DFT results

| compound | space group | case | theory | result | experimental value |
|---|---|---|---|---|---|
| WVS2Se2 | P3m1, #156 | Bi_W center, 1 in 4 | PBE+D3(BJ) | lattice constant a 3.323 Å; lattice constant c 12.00 Å; mean distance from the doped site to its 6 nearest neighbours 2.704 Å; change in volume per atom 5.272 % | - |
| ordered Ge0.9Si0.1 | I-4m2, #119 | P_Ge center (site 2 of 5), 1 in 27 | r²SCAN | lattice constant a 4.001 Å; lattice constant c 28.12 Å; mean distance from the doped site to its 4 nearest neighbours 2.418 Å; change in volume per atom 0.040 % | - |
| L11 NiCu | - | - | GGA-PBEsol | lattice constant a 2.473 Å; lattice constant c 12.20 Å | - |
| HfTa3C4 | R-3m, #166 | under +3% of biaxial strain in the (111) plane | GGA-PBE | lattice constant a 6.574 Å; lattice constant c 7.660 Å | - |
| B2NAs | C2/m, #12 | C_N center, 25% C | GGA-PBE | lattice constant a 12.24 Å; lattice constant b 2.754 Å; lattice constant c 5.405 Å; mean distance from the doped site to its 3 nearest neighbours 1.558 Å; change in volume per atom -1.096 % | - |
| ZrPtSi | F-43m | - | GGA-PBEsol | lattice constant a 6.067 Å; density 9.353 g/cm³; mean distance to the nearest neighbour 2.627 Å; shortest distance between two atoms 2.627 Å | - |
| C40 TaSi2 | P6222 | - | GGA-PBE | lattice constant a 4.807 Å; lattice constant c 6.595 Å; density 8.949 g/cm³; mean distance to the nearest neighbour 2.583 Å; shortest distance between two atoms 2.566 Å | a = 4.773, c = 6.552 Å (CrSi2 type), density = 9.1 g/cm³ (C40) |
| CaAl2Si2 | P-3m1, #164 | Ga_Si center, 25% Ga | GGA-PBEsol | lattice constant a 4.120 Å; lattice constant c 7.160 Å; change in volume per atom 1.758 % | - |
| Ta2Nb2AsP3 | C2 | W substituting for Ta (site 2 of 2), 1 in 8 | DFT-LDA | lattice constant a 4.706 Å; lattice constant b 11.28 Å; lattice constant c 4.706 Å; mean distance from the doped site to its 6 nearest neighbours 2.508 Å; change in volume per atom -0.558 % | - |
| Li8CeO6 | R-3, #148 | - | GGA-PBEsol | lattice constant a 5.580 Å; lattice constant c 16.02 Å | a = 5.643, c = 16.027 Å (X-ray diffraction) |
| ordered Sn0.5Si1.5GeC | P3m1, #156 | - | GGA-PBEsol | lattice constant a 3.594 Å; lattice constant c 12.05 Å | - |
| HfTaC2 | Cm | - | r²SCAN | lattice constant a 16.69 Å; lattice constant b 3.212 Å; lattice constant c 5.565 Å; β of the conventional cell 109.4 ° | - |
| ordered Zr0.5Hf0.5C | R-3m, #166 | - | r²SCAN | lattice constant a 3.306 Å; lattice constant c 16.20 Å; density 9.543 g/cm³; mean distance to the nearest neighbour 2.332 Å; shortest distance between two atoms 2.326 Å | - |
| rock-salt TiN | Fm-3m | C substituting for N, 1 in 16 | GGA-PBEsol | lattice constant a 4.209 Å; mean distance from the doped site to its 6 nearest neighbours 2.091 Å; change in volume per atom 0.368 % | - |
| TaSiC2 | P3m1, #156 | N_C center (site 4 of 6), 1 in 18 | GGA-PBE | lattice constant a 3.200 Å; lattice constant c 16.74 Å; mean distance from the doped site to its 4 nearest neighbours 1.995 Å; change in volume per atom -0.576 % | - |
| InGa5N6 | P3m1, #156 | - | GGA-PBE | lattice constant a 3.275 Å; lattice constant c 16.09 Å | - |
| K2PdCl4 | P4/mmm | - | GGA-PBEsol | lattice constant a 6.985 Å; lattice constant c 4.093 Å | a = 7.04, c = 4.1 Å (tetragonal) |
| YPb2TaO6 | Amm2, #38 | - | GGA-PBE | lattice constant a 8.138 Å; lattice constant b 6.200 Å; lattice constant c 6.422 Å; density 7.997 g/cm³; mean distance to the nearest neighbour 2.065 Å; shortest distance between two atoms 1.853 Å | - |
| AlInGa2S6 | R3 | - | GGA-PBEsol | lattice constant a 6.212 Å; lattice constant c 16.79 Å | - |
| germanium monosulfide | - | I_S center in a sheet, 1 in 16 | GGA-PBE | lattice constant a 3.663 Å; lattice constant b 4.465 Å; height between the outermost atoms 3.036 Å; mean distance from the doped site to its 3 nearest neighbours 3.006 Å; change in area per atom 1.120 % | - |
| Ga7P4Sb3 | P1 | Te substituting for Sb (site 3 of 3), 1 in 6 | GGA-PBE | lattice constant a 4.139 Å; lattice constant b 7.161 Å; lattice constant c 12.26 Å; mean distance from the doped site to its 4 nearest neighbours 2.748 Å; change in volume per atom 1.335 % | - |
| strontium sulfite | P2_1/m, #11 | - | GGA-PBEsol | lattice constant a 4.403 Å; lattice constant b 5.250 Å; lattice constant c 6.255 Å; density 4.006 g/cm³; mean distance to the nearest neighbour 1.753 Å; β of the conventional cell 106.0 ° | SrSO3 (orthorhombic): density = 3.9 g/cm³ |
| Ti2GaAl | Pmmm | - | GGA-PBE | lattice constant a 2.825 Å; lattice constant b 4.030 Å; lattice constant c 5.627 Å; density 4.989 g/cm³; mean distance to the nearest neighbour 2.810 Å; shortest distance between two atoms 2.806 Å | - |
| ordered In0.25Al0.75As0.25Sb0.75 | R3m, #160 | Se_Sb center (next to 1 Al and 3 In), 8.33% Se | r²SCAN | lattice constant a 4.338 Å; lattice constant c 42.65 Å; mean distance from the doped site to its 4 nearest neighbours 2.698 Å; change in volume per atom -0.622 % | - |